Simulation summary

[r2SCAN] In₄GaAlN₆ in P3: theoretical smallest direct gap = 0.799 eV
[PBEsol] monoclinic aluminium niobate, +1.6% uniaxial deformation along [010]: theoretical smallest direct gap = 3.771 eV
[HSE06+D3] 1T-tin(IV) selenide, ε_biax = +0.75% in the (101̄0) plane: theoretical smallest direct gap = 1.905 eV, hole mass (harmonic mean over directions) = 0.425 m_e, energy relative to the unstrained cell = 0.919 meV/atom, mean in-plane stress, positive in tension = 0.443 GPa [lab value: unstrained SnSe2 (P-3m1): smallest direct gap 1.62 eV (optical measurement)]
[HSEsol] C₁₄H₁₄N₄O₄ in P1̄, at a pressure of 2 GPa: theoretical smallest direct gap = 3.068 eV
[PBEsol] CsSnH in P2₁/m: theoretical smallest direct gap = 0.808 eV
[HSE06+D3(BJ)] silver tricyanomethanide in Ima2: theoretical smallest direct gap = 4.724 eV
[r2SCAN] KNaZn₃O₄ in Cm: theoretical smallest direct gap = 1.682 eV
[r2SCAN] orthorhombic perovskite barium titanium oxide, under +1.8% shear between [001] and [010]: theoretical smallest direct gap = 3.042 eV [lab value: unstrained BaTiO3 (P4mm): smallest direct gap 3.05 eV (298 K, optical absorption)]
[HSE06@PBE] GaAl₅As₆ in Pmm2, ε_biax = -1.2% in the (001) plane: theoretical smallest direct gap = 2.130 eV
[HSE06] Rh₄Sb₄SeS₃ in R3, ε_biax = +1.5% in the (0001) plane: theoretical smallest direct gap = 1.756 eV, hole mass (harmonic mean over directions) = 0.344 m_e, energy relative to the unstrained cell = 6.226 meV/atom, mean in-plane stress, positive in tension = 3.677 GPa
[M08-HX] PbHg₃S₂Se₂ in Fmm2: theoretical smallest direct gap = 3.839 eV
[GW (G₀W₀@r2SCAN)] Na₂H₄ScO₄Cl in P4/nmm: theoretical smallest direct gap = 7.188 eV
[PBEsol] LaLuAl₂O₆ in P3̄m1: theoretical smallest direct gap = 3.632 eV
[HSE06] rhombohedral perovskite potassium niobium oxide, ε_biax = -4.5% in the (112̄0) plane: theoretical smallest direct gap = 4.539 eV, energy relative to the unstrained cell = 48.79 meV/atom, mean in-plane stress, positive in tension = -15.62 GPa
[HSE06] K₂ZnSe₂ in Ibam: theoretical smallest direct gap = 3.142 eV [lab value: band gap 3.4 eV (powder, diffuse reflectance)]
[PBEsol] Mg₂SnSiN₄ in I4̄2m, at a pressure of 4.5 GPa: theoretical smallest direct gap = 2.021 eV
[r2SCAN] Mg2ZnGeO4 in C2/m: theoretical smallest direct gap = 2.881 eV
[HSE06+D3] C10H6Cl2N4 in P-1: theoretical smallest direct gap = 2.599 eV
[SG4] POF in P2₁, +2.4% uniaxial deformation along [001]: theoretical smallest direct gap = 4.295 eV
[DD-r2SCANH] calcium orthovanadate in C2/m, -2.25% uniaxial deformation along [010]: theoretical smallest direct gap = 6.301 eV [lab value: unstrained Ca3V2O8 (R3c): optical gap 3.5 eV (fundamental absorption boundary, optical absorption)]
[evGW0@r2SCAN] Cu₂ZnSiTe₂Se₂ in Fmm2, at a pressure of 8 GPa: theoretical smallest direct gap = 1.102 eV
[MS-B86bl] P₄SiSe₈ in F4̄3m, in the V₄SiSe₈ lattice: theoretical smallest direct gap = 1.400 eV
[HSE06+D3] Hf2SnSSe5 in P3m1, -2% biaxial strain in the (0001) plane: theoretical smallest direct gap = 1.673 eV, hole mass (harmonic mean over directions) = 0.274 m_e, energy relative to the unstrained cell = 9.846 meV/atom, mean in-plane stress, positive in tension = -3.119 GPa
[HSE06] MgZrSe2 in P63/mmc: theoretical smallest direct gap = 1.297 eV